DFT results

Crystal & Symmetry & System & experimental value & Functional & Remark & Result \\
\hline
KTlO & C2/m & +1.6% [100] uniaxial strain & unstrained KTlO (C2/m): volume = 23.41 Å³/atom (diffraction) & vdW-DF & - & average volume per atom 26.0 Å3/atom \\
SrPtI6 & R-3m & - & - & HSE06+D3 & doubtful & electron effective mass m* 0.18 m₀ \\
C$_{31}$H$_{16}$Br$_2$N$_9$ & P$\bar{1}$ & - & - & PET-OMAD-S+D3(BJ) (machine-learned potential) & - & frequency of the lowest Γ-point optical mode (negative values denote imaginary frequencies) -49.02 1/cm \\
Ca3HfTiO7 & I4mm & at 4 GPa & - & GGA-PBEsol & - & average volume per atom 12.5 Å3/atom \\
Hf3Zr3PtSb2 & P-62m & -1% biaxial strain in the (0001) plane & - & MS-B86bl & - & average volume per atom 21.2 Å3/atom \\
karrooite (MgTi$_2$O$_5$) & Cmcm & applied [010]–[100] shear of +1.8% & unstrained MgTi2O5 (Cmcm): band gap = 3.6 eV (298 K) & r²SCAN & - & calculated VBM–CBM gap 3.25 eV \\
Hf5ZrC2 & C2 & - & - & GGA-PBEsol & - & E$_{form}$ -0.46 eV atom⁻¹ \\
O & P4$_2$/mnm & - & - & ωB97X & - & calculated VBM–CBM gap 9.39 eV \\